{"formula": "Rh4BiP3S4", "sg": "P1", "case": "P1 ordering, 42% unlike pairs", "xc": "hybrid DFT (HSE06)", "atomic volume [Å³/atom]": 16.0}
{"formula": "Ga2PAs", "sg": "P4/mmm", "xc": "GFN1-xTB (tight binding)", "atomic volume [Å³/atom]": 18.9}
{"formula": "ZrPt2S2Se4", "sg": "Cm", "xc": "DFT (LDA)", "atomic volume [Å³/atom]": 20.4}
{"formula": "In2GeCl6", "sg": "P-3m1", "xc": "rev-vdW-DF2", "atomic volume [Å³/atom]": 25.8}
{"formula": "NbCo4Ag5", "sg": "P4/mmm", "xc": "DFT (PBEsol)", "atomic volume [Å³/atom]": 14.3}
{"formula": "V5CuFe4", "sg": "P4/mmm", "xc": "rVV10", "atomic volume [Å³/atom]": 12.2}
{"formula": "TaFe6Ga", "sg": "P4/mmm", "case": "+1.5% uniaxial strain parallel to [001]", "xc": "DFT (PBEsol)", "atomic volume [Å³/atom]": 12.0}
{"formula": "Ag12In3Sn", "sg": "P4/mmm", "xc": "r²SCAN+D3(BJ)", "atomic volume [Å³/atom]": 18.0}
{"formula": "Li2CdGe", "sg": "Fm-3m", "xc": "DFT (PBEsol)", "atomic volume [Å³/atom]": 15.9}
{"formula": "BaBF5", "sg": "Pmn2_1", "case": "+0.5% (001) biaxial strain", "xc": "DFT (PBEsol)", "atomic volume [Å³/atom]": 13.6}
{"formula": "Nb2Ti3V4", "sg": "P-3m1", "case": "-1% (0001) biaxial strain", "xc": "hybrid DFT (HSE06)", "atomic volume [Å³/atom]": 15.3}
{"formula": "P2O5", "sg": "P6_3/mmc", "xc": "rev-vdW-DF2", "atomic volume [Å³/atom]": 14.4, "expt.": "P2O5 (Pnma): volume 11.50 Å³/atom (233 K, diffraction)"}
{"formula": "Pb6Sn4Se4TeS5", "sg": "Pm", "xc": "DFT (r2SCAN)", "atomic volume [Å³/atom]": 28.2}
{"formula": "KBa2BiO5", "sg": "Immm", "xc": "LAK", "atomic volume [Å³/atom]": 19.3}
{"formula": "TaVO4", "sg": "Pmc2_1", "xc": "hybrid DFT (HSE06)", "atomic volume [Å³/atom]": 12.3}
{"formula": "Ti4Mo3", "sg": "C2/m", "case": "-1.5% (100) biaxial strain", "xc": "DFT (PBEsol)", "atomic volume [Å³/atom]": 15.4}